Calculated properties

Formula & Space group & System & Theory & Remark & Result & measured \\
\hline
ZnSnPAs & Pmm2 & +0.5% uniaxial strain along [010] & PBE & - & energy relative to the unstrained cell 0.161 meV/atom; uniaxial stress, positive in tension 0.464 GPa & - \\
SnPtS$_2$Se$_2$ & #156 & -1.2% strain applied along the [1-100] axis & MACE-MPA-0+D3(BJ) (machine-learned potential) & - & volume 22.1 Å³/atom & - \\
W$_3$S$_5$Te & - & atomically thin sheet & PBE & doubtful & ionization energy 5.04 eV & - \\
Au$_2$CoSn & #225 & - & LDA & - & density of states within about 0.2 eV of the Fermi level 1.150 states/eV per atom; mean Fermi velocity 3.018 10⁵ m/s; spin polarisation near the Fermi level -54.25 %; largest spin moment on one atom 0.909 μB & - \\
ZnSiO3 & Cm & - & PBE+D3(BJ) & doubtful & hole mass (harmonic mean over directions) 1.459 m_e & - \\
B20 MnSi & - & [110] axis strained by +2.4%, remaining dimensions unchanged & LDA & - & net magnetic moment 0.50 μB/atom & unstrained MnSi (cubic B20, P213): saturation moment per atom 0.2 μB (single crystal, SQUID magnetometry) \\
BiInSb$_2$Se$_6$ & #160 & at 2 GPa & PBE+D3(BJ) & - & volume 25.3 Å³/atom & - \\
PbGeBr$_6$ & #149 & - & SevenNet-l3i5+D3(BJ) (machine-learned potential) & - & shear modulus (Hill average) 3.04 GPa; Young's modulus (Hill average) 8.35 GPa; elastic constant C11 18.37 GPa; elastic constant C12 12.44 GPa; elastic constant C13 4.33 GPa; elastic constant C33 21.63 GPa & - \\